Simulation summary

Q: What does SevenNet-0 (machine-learned potential) give for the tantalum tungsten rhenium phosphide TaW$_2$ReP$_4$ in C2, #5?
A: The min. optical phonon freq. at Γ (imag. as negative) is 14.13 cm⁻¹.

Task: estimate the r²SCAN result for Y3Ru2Ni in P4/mmm (+2% biaxial strain in the (110) plane).
Answer: min. optical phonon freq. at Γ (imag. as negative) 60.85 cm⁻¹

Task: estimate the optPBE-vdW result for the vanadium phosphide VP in I4$_1$md, #109 (remark: without LO-TO splitting).
Answer: highest phonon wavenumber at q = 0 (without LO–TO splitting) 394 cm⁻¹

Q: What does r2SCAN+SOC give for In$_2$Au$_2$S$_3$Se in C2, #5?
A: The electron band mass is 0.55 m0.

Task: estimate the GGA-PBEsol result for the magnesium cadmium sulfide Mg$_2$CdS$_3$ in Cc, #9.
Answer: average volume per atom 23.2 Å³ per atom

Measurements on HfO2 (P21/c) find a highest zone-centre phonon of 773 cm⁻¹ (Raman scattering).
Q: What does r²SCAN give for polar orthorhombic HfO$_2$ in Pca2$_1$, #29 (remark: without LO-TO splitting)?
A: The highest phonon wavenumber at q = 0 (without LO–TO splitting) is 742 cm⁻¹.

Q: What does GGA-PBEsol give for Ni2AuCu in Cmmm?
A: The min. optical phonon freq. at Γ (imag. as negative) is 79.28 cm⁻¹.

Q: What does r²SCAN give for ScAuPb in F-43m?
A: The average volume per atom is 23.8 Å³ per atom.

Task: estimate the r²SCAN result for the sodium lead chloride Na$_2$PbCl$_4$ in Cmmm, #65.
Answer: crystal density 3.428 g/cm3, mean distance to the closest neighbouring atom 2.875 Å, lattice parameter a 7.933 Å, b 11.60 Å, c lattice constant 4.157 Å and d$_{avg}$ (Cl site to first-shell neighbours) 2.881 Å

Q: What does HSEsol+SOC give for the indium selenide In$_2$Se in P$\bar{3}$m1, #164 (lattice parameters set to In$_2$Te values) (remark: without LO-TO splitting)?
A: The highest phonon wavenumber at q = 0 (without LO–TO splitting) is 103 cm⁻¹.

Q: What does vdW-DF2 give for the Mn-Co-Ni compound MnCoNi$_4$ in Pmm2, #25 (pressure: 20 GPa)?
A: The average volume per atom is 10.7 Å³ per atom.

Task: estimate the r²SCAN result for the Nb-Pd-Al compound NbPdAl in P6$_3$/mmc, #194 (lattice parameters set to NbPdGa values).
Answer: theoretical band-gap energy 0.00 eV

Q: What does r2SCAN+D3(BJ)-ATM give for ZnC$_4$H$_4$Se$_4$ in C2, #5?
A: The average electronic part of the relative permittivity is 4.022 and the isotropically averaged refractive index n(λ → ∞) is 2.006.

Task: estimate the PET-OMat-S (machine-learned potential) result for the copper mercury gallium telluride CuHg$_2$GaTe$_4$ in I$\bar{4}$, #82.
Answer: C44 23.85 GPa, Poisson's ratio (Hill) 0.306, longitudinal sound speed in the polycrystalline material 3.065 km s⁻¹, shear sound speed (polycrystalline) 1.620 km s⁻¹ and Debye temperature derived from elastic moduli 169.4 K

Task: estimate the GGA-PBEsol result for Ga$_5$N$_2$P$_2$As in R3m, #160.
Answer: density of electronic states g(E) within roughly 0.2 eV on either side of the Fermi level 0.052 states/eV per atom

Task: estimate the r²SCAN result for Mg$_5$Se$_2$Te$_3$ in I$\bar{4}$m2, #119 (remark: doubtful).
Answer: harmonic average of the effective mass of holes over crystal directions 0.587 m0